Compound; Space group; System; Functional; Remark; Result; experiment
MnNi₂Sn₃O₉; C2/c; -; PBE+U; -; volume 11.9 Å³ per atom; -
ordered KAgSe₀.₅Te₀.₅; P4mm; under uniaxial strain of +1.6% in the [001] direction; DFT (PBEsol); without LO-TO splitting; maximum zone-center phonon frequency (no LO-TO splitting) 142 cm^-1; -
zinc-blende GaP; F4̄3m; -; MACE-MPA-0+D3(BJ) (machine-learned potential); -; "arithmetic mean of the Voigt and Reuss shear moduli 39.44 GPa; Young's modulus (Voigt–Reuss–Hill average) 102.1 GPa; second-order elastic constant C11 119.4 GPa; second-order elastic constant C12 64.65 GPa; second-order elastic constant C44 50.35 GPa; VRH Poisson's ratio 0.295"; shear modulus = 55.3 GPa (isotropic average of measured elastic constants), Young's modulus = 140 GPa, C11 = 143.9 GPa (zinc blende), C12 = 63 GPa (293 K), C44 = 70.33 GPa (single crystal, 300 K), Poisson's ratio = 0.31 (single crystal)
MoFeGa2Ge2; P-4m2; +1.6% uniaxial strain along [100]; DFT-LDA; -; total magnetic moment per atom 0.32 Bohr magnetons per atom; -
CsSb2Se4; P-1; -; PBE+D3(BJ); -; volume 30.5 Å³ per atom; -
NdCrO3; Pm-3m; -; DFT (PBEsol); not the ground state; "a 3.803 Å; density 7.371 g/cc; mean NN distance 2.059 Å"; "a = 3.89 Å (diffraction); NdCrO3 (perovskite, Pnma): density = 7.088 g/cm³ (from unit-cell volume)"
fcc Co; -; -; revPBE; -; volume 11.2 Å³ per atom; volume = 11.13 Å³/atom (291 K, diffraction)
ordered ZnS₀.₅Se₀.₅; Cm; applied [001]–[010] shear of +5.4%; Stillinger-Weber (force field); -; "E_strain 7.603 meV/atom; tangential stress 2.097 GPa"; -
ordered Sc₀.₂₅In₀.₂₅Al₀.₅N; P3m1; at 4.5 GPa; DFT (PBEsol); -; volume 12.3 Å³ per atom; -
TaCu; Pm3̄m; relaxed from P4/mmm; MS2; doubtful: it includes the strain energy of another functional's geometry; total energy with respect to the CuPt structure type -113.3 meV/atom; -
In₄Ga₃N₇; R3m; -; PET-OMat-S (machine-learned potential); -; "second-order elastic constant C44 56.64 GPa; VRH Poisson's ratio 0.282; Vickers hardness HV from an empirical formula 10.20 GPa; polycrystalline longitudinal sound velocity 5.903 km s⁻¹; S-wave velocity of the polycrystalline material 3.251 km s⁻¹; elastic Debye temperature θD 445.2 K"; -
GeSi₅C₆; P3m1; -; GFN1-xTB (tight binding); -; "arithmetic mean of the Voigt and Reuss shear moduli 131.1 GPa; Young's modulus (Voigt–Reuss–Hill average) 322.1 GPa; second-order elastic constant C11 387.3 GPa; second-order elastic constant C12 121.7 GPa; second-order elastic constant C13 82.98 GPa"; -
TiVI₆; P3̄1m; under uniaxial strain of +0.5% in the [0001] direction; r2SCAN+rVV10; -; largest on-site spin moment 2.354 μ_B; -
InGaScSb3; I4mm; -; MACE-MPA-0 (machine-learned potential); -; "second-order elastic constant C44 15.40 GPa; VRH Poisson's ratio 0.288; polycrystalline longitudinal sound velocity 3.521 km s⁻¹; S-wave velocity of the polycrystalline material 1.922 km s⁻¹; elastic Debye temperature θD 211.4 K"; -
ordered WSe₀.₅Te₁.₅; Pm; -; r2SCAN+D3(BJ); -; D(E) averaged from about 0.4 eV below to about 0.4 eV above EF 0.213 states/eV per atom; -
GaAlP2; P3m1; -; revPBE; -; volume 21.5 Å³ per atom; -
InS; I4/mcm; -; DFT (PBEsol); -; volume 24.1 Å³ per atom; InS (Pnnm): volume = 23.29 Å³/atom (diffraction)
B2 CsBr; -; at 1 GPa; SCAN; doubtful; direction-averaged hole mass mh (harmonic mean) 1.098 m₀; -
NiTe; P6₃/mmc; keeping the TiTe lattice; DFT-LDA; doubtful; "D(E) averaged from about 0.2 eV below to about 0.2 eV above EF 1.025 states/eV per atom; Fermi velocity averaged over the Fermi surface 3.320 10⁵ m/s"; -
2H-WSe2; P63/mmc; -0.8% uniaxial strain along [1-100]; GFN1-xTB (tight binding); -; "E_strain 0.679 meV/atom; σ (uniaxial, tension positive) -1.438 GPa"; -
HfNbVTiO₈; Pmmm; -; HSE06 hybrid DFT; -; calculated energy band gap 0.00 eV; -
PtBi₂; P3̄m1; relaxed from C2/m; DFT (PBEsol); -; "density 12.84 g/cc; mean NN distance 2.760 Å; a 4.065 Å; c-axis lattice parameter 5.539 Å; d_min(Pt–any atom) 2.760 Å"; PtBi2 (pyrite, Pa-3): density = 13.526 g/cm³ (298 K)
TiSnS4; P3m1; at 2 GPa; MACE-MPA-0+D3(BJ) (machine-learned potential); -; volume 19.8 Å³ per atom; -
ordered SnS₀.₅Se₀.₅; Amm2; keeping the Pb₂SSe lattice; rev-vdW-DF2; -; effective mass of electrons 0.14 m₀; -